DFT results

antiperovskite Mn4N, at a pressure of 12 GPa by mBEEF -> magnetization M 2.7 Bohr magnetons per atom; vs lab value: Mn4N (Pm-3m) at ambient pressure: saturation moment per atom = 0.192 μB (0 K)
CoNi3 in R-3m by HISS -> magnetization M 1.2 Bohr magnetons per atom; vs lab value: CoNi3 (alloy, Fm-3m): saturation moment per atom = 0.9625 μB (magnetic induction)
D022-GaMn3 by WC -> magnetization M 0.4 Bohr magnetons per atom; vs lab value: saturation moment per atom = 0.26 μB (D022)
CuC2N2S2 in P-1 by DFT-PBEsol (remark: not the ground state) -> magnetization M 0.1 Bohr magnetons per atom
Cd2Fe3Si in R-3m by vdW-DF-cx -> magnetization M 1.0 Bohr magnetons per atom
MoSe2Te2Zr in No. 10 by DFT-HSE06 -> magnetization M 0.3 Bohr magnetons per atom
CoNi2Pd in No. 160, +2.4% (0001) biaxial strain by DFT-PBEsol -> magnetization M 0.9 Bohr magnetons per atom
Co2MgNi2Sc in No. 44 by r2SCAN+rVV10 -> magnetization M 0.6 Bohr magnetons per atom
InO3V in No. 148 by AM05 -> magnetization M 0.4 Bohr magnetons per atom
GeNi2O4 in No. 227, at a pressure of 12 GPa by DFT-r2SCAN -> magnetization M 0.6 Bohr magnetons per atom
IrO4Rb4 in No. 12 by r2SCANh -> magnetization M 0.3 Bohr magnetons per atom
LaMnAsO6 in P312 by DFT-HSE06 -> magnetization M 0.3 Bohr magnetons per atom
Ga2NiS4 in No. 12, -4.5% axial strain in the [010] direction by r2SCAN+rVV10 -> magnetization M 0.0 Bohr magnetons per atom
Ag2CdCe in No. 225, in the CeAg2In lattice by DFT-r2SCAN -> magnetization M 0.3 Bohr magnetons per atom
IrNi5 in No. 65, -0.75% (010) biaxial strain by DFT-r2SCAN -> magnetization M 0.8 Bohr magnetons per atom
AuNi5 in No. 123 by optB88-vdW -> magnetization M 0.5 Bohr magnetons per atom
HfS8V2W in No. 25 by DFT-r2SCAN -> magnetization M 0.1 Bohr magnetons per atom
BaFeTeO6 in P312 by DFT-r2SCAN (remark: doubtful) -> magnetization M 0.4 Bohr magnetons per atom
Ba2F2OSe2V2 in No. 139, +1.5% axial strain in the [100] direction by DFT-r2SCAN (remark: not the ground state; doubtful: two programs disagree under PBEsol) -> magnetization M 0.7 Bohr magnetons per atom
Pb2CrO4 in I4/mmm by LDA+U -> magnetization M 0.3 Bohr magnetons per atom
Mo3WO8 in Pm-3m by DFT-HSE06 (remark: doubtful: the cells may be in different spin or electronic states, so their differences needn't come from the stated change) -> magnetization M 0.3 Bohr magnetons per atom
SrNiP in P-6m2, on the lattice of SrPtP by DFT-r2SCAN (remark: doubtful) -> magnetization M 0.1 Bohr magnetons per atom
Co4Cu3Ge2 in No. 164 by DFT-r2SCAN -> magnetization M 0.5 Bohr magnetons per atom
CaNi4O6S2 in No. 164 by DFT-PBEsol (remark: doubtful) -> magnetization M 0.1 Bohr magnetons per atom
Cd3Fe2Ru in No. 123 by DFT-r2SCAN -> magnetization M 1.1 Bohr magnetons per atom
MnFe2Co3 in P4/mmm, +1.2% biaxial strain in the (110) plane by BLYP -> magnetization M 2.3 Bohr magnetons per atom
CuMnZn6 in No. 123, +1% (001) biaxial strain by DFT-HSE06 -> magnetization M 0.5 Bohr magnetons per atom
Ni3Rh2 in No. 71, -0.5% (100) biaxial strain by HSE03 -> magnetization M 1.1 Bohr magnetons per atom
S2V in No. 205 by TM -> magnetization M 1.0 Bohr magnetons per atom
Co3Pt2Rh in No. 10 by AM05 -> magnetization M 1.1 Bohr magnetons per atom
Co4Ga3Mn in No. 166, -3.6% biaxial strain in (0001), no Poisson relaxation by DFT-PBEsol -> magnetization M 0.5 Bohr magnetons per atom
CdCu2S2Se2V in No. 42 by DFT-r2SCAN -> magnetization M 0.1 Bohr magnetons per atom